First-principles data

PBEsol predicts that antimony-site manganese in monoclinic Ag2SnSbTe4 (P2/m, No. 10) (1 of 4 replaced) has a density of states N(E) averaged over approximately E_F ± 0.4 eV of 0.359 states/eV per atom, a DOS spin polarization near E_F of 12.37 %, a total spin moment per cell of 3.817 μB and a maximum atom-resolved spin moment of 3.942 μB.
HSEsol gives tin-site silicon in monoclinic Ag2Sn (C2/m, No. 12) (1 of 12 replaced) a density of states N(E) averaged over approximately E_F ± 0.4 eV of 0.285 states/eV per atom.
PBEsol predicts that scandium-site tungsten (next to 9 Ag and 1 Au) in tetragonal Sc2AuAg3 (P4mm, No. 99) (1 of 8 replaced) has a density of states N(E) averaged over approximately E_F ± 0.4 eV of 0.386 states/eV per atom.
BLYP predicts that neutral interstitial silver in trigonal Mg3Y3AuAgCu (P3, No. 143) (supercell size: 27 atoms) has a density of states N(E) averaged over approximately E_F ± 0.4 eV of 0.734 states/eV per atom.
PBEsol gives a neutral ruthenium-on-titanium antisite (next to 1 Al, 8 Ru and 5 Ti) in monoclinic Ti5Ru8Al3 (P2/m, No. 10) (supercell size: 32 atoms) a density of states N(E) averaged over approximately E_F ± 0.4 eV of 0.525 states/eV per atom.
optB86b-vdW gives tantalum-site iridium in Ta2AlC MAX phase (P63/mmc, No. 194) (1 of 16 replaced) a density of states N(E) averaged over approximately E_F ± 0.4 eV of 0.364 states/eV per atom.
PBEsol predicts that a neutral zinc monovacancy (5-fold site) in tetragonal CaCu2Zn2 (I4/mmm, No. 139) (supercell size: 30 atoms) has a density of states N(E) averaged over approximately E_F ± 0.4 eV of 0.435 states/eV per atom.
r²SCAN+SOC gives niobium-site lead in cubic Nb3Ir (Pm-3n, No. 223) (1 of 24 replaced) a density of states N(E) averaged over approximately E_F ± 0.4 eV of 0.657 states/eV per atom.
HSE06 predicts that a neutral Cu-on-Pd antisite in MgY3Pd2CuAl2 (Amm2) (36-atom cell) has a density of states N(E) averaged over approximately E_F ± 0.4 eV of 0.511 states/eV per atom.
LAK gives neutral interstitial nickel in orthorhombic RuNiAl12 (Amm2, No. 38) (supercell size: 28 atoms) a density of states N(E) averaged over approximately E_F ± 0.4 eV of 0.360 states/eV per atom.
HSE06 predicts that orthorhombic Ba3Mg6Pt3Ag2Au (Fmm2, No. 42) has a density of states N(E) averaged over approximately E_F ± 0.4 eV of 0.376 states/eV per atom and a mixing energy relative to BaMg2PtAu and BaMg2PtAg in the I4mm structure of 0.181 meV per atom.
r2SCAN gives In substituting for Ag in Mg3La4Ag (P4/mmm) (1 in 4) a density of states N(E) averaged over approximately E_F ± 0.4 eV of 1.003 states/eV per atom.
PBEsol predicts that monoclinic Ni3PdB2 (Pm, No. 6) has a density of states N(E) averaged over approximately E_F ± 0.4 eV of 0.507 states/eV per atom.
SCAN gives monoclinic Mg2RhAl4Ge2 (C2/m, No. 12) a density of states N(E) averaged over approximately E_F ± 0.4 eV of 0.222 states/eV per atom.
LDA predicts that a neutral copper-on-platinum antisite (next to 8 Al and 2 Ir) in orthorhombic IrPt2CuAl8 (C222, No. 21) (supercell size: 36 atoms) has a density of states N(E) averaged over approximately E_F ± 0.4 eV of 0.413 states/eV per atom.
r²SCAN+rVV10 gives aluminum-site silicon (next to 6 Al, 2 Nb and 4 Ti) in monoclinic Ti4NbAl5 (Cm, No. 8) (1 of 15 replaced) a density of states N(E) averaged over approximately E_F ± 0.4 eV of 0.699 states/eV per atom.
LDA+SOC predicts that Co2FeAl (Fm-3m) has a density of states N(E) averaged over approximately E_F ± 0.4 eV of 0.679 states/eV per atom, a maximum atom-resolved spin moment of 2.619 μB and a largest magnitude of the atomic orbital moment μ_L of 0.054 μB. Experimentally, CoFe0.5Al0.5 (Pm-3m) has an ordered moment of 2.68 μB (film, 10 nm, for Fe, 300 K, XMCD sum rules).
LDA predicts that Ag3SiTe4 (I-42m) has a density of states N(E) averaged over approximately E_F ± 0.4 eV of 0.495 states/eV per atom.
v2-sregTM predicts that tetragonal Zr2Zn3 (P4/mbm, No. 127) has a density of states N(E) averaged over approximately E_F ± 0.4 eV of 0.491 states/eV per atom.
HSE03 predicts that barium-site yttrium in tetragonal Ba2SrMgO (P4/mmm, No. 123) (1 of 12 replaced) has a density of states N(E) averaged over approximately E_F ± 0.4 eV of 0.670 states/eV per atom.
PBEsol gives AgZn4 (C2/m) a density of states N(E) averaged over approximately E_F ± 0.4 eV of 0.280 states/eV per atom.
TM gives selenium-site sulfur in rhombohedral Pd2Se3 (R-3c, No. 167) (1 of 24 replaced) a density of states N(E) averaged over approximately E_F ± 0.4 eV of 0.530 states/eV per atom.
r2SCAN gives a neutral gallium monovacancy (next to 6 Ga, 3 Hf and 3 V) in trigonal HfV3Ga2N2 (P3m1, No. 156) (supercell size: 32 atoms) a density of states N(E) averaged over approximately E_F ± 0.4 eV of 0.703 states/eV per atom.
HSE06 gives monoclinic MgSc2TaN4 (P2/m, No. 10) a density of states N(E) averaged over approximately E_F ± 0.4 eV of 0.130 states/eV per atom.
vdW-DF3-opt1 predicts that orthorhombic Cu2GeS3 (Imm2, No. 44) has a density of states N(E) averaged over approximately E_F ± 0.4 eV of 0.151 states/eV per atom.
PBEsol gives a neutral copper-on-aluminum antisite in monoclinic ZrCuAl2 (C2/m, No. 12) (supercell size: 36 atoms) a density of states N(E) averaged over approximately E_F ± 0.4 eV of 0.426 states/eV per atom.
HISS+SOC predicts that monoclinic MoWPt4Ni3 (Cm, No. 8) has a density of states N(E) averaged over approximately E_F ± 0.4 eV of 0.348 states/eV per atom.
HSE06 gives rhombohedral LaW17C18 (R3m, No. 160) a density of states N(E) averaged over approximately E_F ± 0.4 eV of 0.249 states/eV per atom.
r2SCAN predicts that a neutral platinum monovacancy (site 1 of 2) in trigonal TiPt4Se10 (P-3m1, No. 164) (supercell size: 45 atoms) has a density of states N(E) averaged over approximately E_F ± 0.4 eV of 0.339 states/eV per atom.
PBEsol gives molybdenum-site tungsten (next to 2 Mo and 6 V) in rhombohedral V3Mo4 (R-3, No. 148) (1 of 16 replaced) a density of states N(E) averaged over approximately E_F ± 0.4 eV of 0.723 states/eV per atom.
optB88-vdW predicts that Ti3CoIr2Rh3Al3 (Imm2) has a density of states N(E) averaged over approximately E_F ± 0.4 eV of 0.455 states/eV per atom.
OFR2 gives a neutral N vacancy (5-fold site) in ScHf6N8 (Fm-3m) (60-atom cell) a density of states N(E) averaged over approximately E_F ± 0.4 eV of 0.180 states/eV per atom.